Calculated properties

r2SCAN gives LiRhF6 [R-3] (remark: doubtful: two programs disagree under PBEsol) a cell length a of 4.947 Å. Measurements on it find a = 5.02, c = 13.559 Å (diffraction).
r2SCAN gives Si<sub>6</sub>Ti<sub>2</sub>V [C222] a cell length a of 4.635 Å, a cell parameter along the b axis of 8.072 Å, a c-axis lattice parameter of 6.472 Å, a crystal density of 4.323 g/cm3 and an average nearest-neighbor distance of 2.520 Å.
r2SCAN gives CoO<sub>6</sub>PbRu [P312] (at 8 GPa) a cell length a of 4.949 Å, a c-axis lattice parameter of 4.550 Å, a crystal density of 7.971 g/cm3 and an average nearest-neighbor distance of 1.905 Å.
r2SCAN gives BePSb<sub>3</sub>Si<sub>2</sub>Zn [P1] a cell length a of 5.747 Å, a cell parameter along the b axis of 5.775 Å, a c-axis lattice parameter of 6.976 Å, a crystal density of 4.621 g/cm3 and an average nearest-neighbor distance of 2.347 Å.
r2SCAN+D3(BJ) predicts that SiSSe [Cmmm] has a cell length a of 8.536 Å, a cell parameter along the b axis of 9.929 Å, a c-axis lattice parameter of 3.505 Å, a crystal density of 3.111 g/cm3, an average nearest-neighbor distance of 2.183 Å and an average distance from Si to its 4 nearest neighbors of 2.209 Å. In the lab, SiSSe (phase not stated) shows a density of 2.63 g/cm³ (orthorhombic, shock-synthesised).
r2SCAN predicts that tetragonal yttrium dicarbide (biaxially strained by +2% in the (001) plane) has a cell length a of 3.750 Å, a c-axis lattice parameter of 6.171 Å, a crystal density of 4.322 g/cm3, an average nearest-neighbor distance of 1.674 Å, a shortest C–neighbor distance in the first coordination shell of 1.292 Å and a longest C bond length in the first coordination shell of 1.292 Å. As measured, unstrained YC2 (I4/mmm) has a = 3.664, c = 6.169 Å (diffraction) and a density of 4.58 g/cm³ (X-ray density).
rVV10 predicts that Bi<sub>2</sub>Se<sub>2</sub>SnTe<sub>2</sub> [R3m] (biaxially strained by +1.6% in the (0001) plane) has a cell length a of 4.453 Å, a c-axis lattice parameter of 40.40 Å, a crystal density of 6.819 g/cm3, an average nearest-neighbor distance of 3.026 Å, a shortest Bi–neighbor distance in the first coordination shell of 2.945 Å and a longest Bi bond length in the first coordination shell of 3.270 Å.
r2SCAN gives half-Heusler RuTeZr a cell length a of 6.294 Å, a crystal density of 8.522 g/cm3, an average nearest-neighbor distance of 2.725 Å, a shortest Ru–neighbor distance in the first coordination shell of 2.725 Å and a longest Ru bond length in the first coordination shell of 2.725 Å.
r2SCAN predicts that AuGaHf [F-43m] has a cell length a of 6.213 Å, a crystal density of 12.33 g/cm3, an average nearest-neighbor distance of 2.690 Å, a shortest Hf–neighbor distance in the first coordination shell of 2.690 Å and a longest Hf bond length in the first coordination shell of 2.690 Å.
r2SCAN predicts that AcCsF<sub>4</sub> [P4/mmm] has a cell length a of 4.254 Å, a c-axis lattice parameter of 6.998 Å, a crystal density of 5.716 g/cm3, an average nearest-neighbor distance of 2.610 Å, a shortest F–neighbor distance in the first coordination shell of 2.530 Å and a longest F bond length in the first coordination shell of 3.010 Å.
r2SCAN gives ordered AgScS<sub>1.5</sub>Se<sub>0.5</sub> [C2] a cell length a of 13.07 Å, a cell parameter along the b axis of 5.863 Å, a c-axis lattice parameter of 5.821 Å, a crystal density of 3.994 g/cm3, an average nearest-neighbor distance of 2.489 Å and a conventional unit-cell parameter β of 116.3 °.
r2SCAN gives ordered Rb<sub>0.5</sub>K<sub>1.5</sub>O [P-4m2] a cell length a of 4.579 Å, a c-axis lattice parameter of 6.474 Å, a crystal density of 2.871 g/cm3 and an average nearest-neighbor distance of 2.795 Å.